1. TiRu2Ni3Al4, (110) film, about 8 Å thick, with Pt for the outermost Al: DFT-PBEsol ⟨dNN⟩ 2.455 Å, out-of-plane distance between the outermost atoms 6.569 Å, nearest-neighbour separation between a substitutional atom and the host film 2.481 Å
2. (010)-oriented Mo₃Ta₃V₂ surface (space group Immm), 11.2 Å thin film: HSE12s D(E) averaged from about 0.2 eV below to about 0.2 eV above EF 0.798 states/eV per atom
3. CCrN₂Ti₂ (space group I4mm), neutral N self-interstitial, calculated in a cell of 30 atoms: DFT-r2SCAN (remark: not the ground state) largest host-atom relaxation distance 0.640 Å
4. CsRbTeCl4Br2 (space group I-4m2): DFT-HSE06 theoretical Eg 3.03 eV
5. F₆GeHg (space group R-3), neutral Ge antisite on the Hg site, 32-atom supercell, referenced to the pure elements: r²SCAN-L (remark: doubtful: it includes the strain energy of another functional's geometry) E_form -1.30 eV
6. Pb₄SSe₄Sn (space group C2/m): DFT-PBEsol average volume per atom 27.4 Å³/atom
7. (100)-oriented Ge₂Ir₂La surface (space group P4/nmm), 4.3 Å thin film: optB88-vdW (remark: doubtful: it includes the strain energy of another functional's geometry) surface formation energy 1.34 J m⁻²
8. GaNb₅Sn₂ (space group C2/c), neutral Sn antisite on the Ga site, calculated in a cell of 32 atoms: DFT-PBEsol D(E) averaged from about 0.4 eV below to about 0.4 eV above EF 0.621 states/eV per atom
9. AlMg₄Pt₅ (space group P4/mmm), neutral Mg antisite on the Pt site (site 1 of 3), 40-atom supercell, referenced to the pure elements: DFT (LDA) (remark: doubtful: it includes the strain energy of another functional's geometry) E_form 1.38 eV
10. Mo3VS3Se5 (space group P3m1), Ti substituting for Mo (site 1 of 3), 1 in 9: PBEsol+DMFT long-time d-shell moment in the paramagnet (maximum over sites) 0.566 μB, largest instantaneous d-shell moment m_inst 1.838 μB
11. Bi2Se2Te (space group Immm): DFT-HSE06 average volume per atom 34.5 Å³/atom [measured: Bi2Se2Te (R-3m): volume = 29.43 Å³/atom (diffraction)]
12. CuMg₇O₈ (space group P4/mmm), neutral Mg antisite on the Cu site, calculated in a cell of 64 atoms: WC D(E) averaged from about 0.4 eV below to about 0.4 eV above EF 0.145 states/eV per atom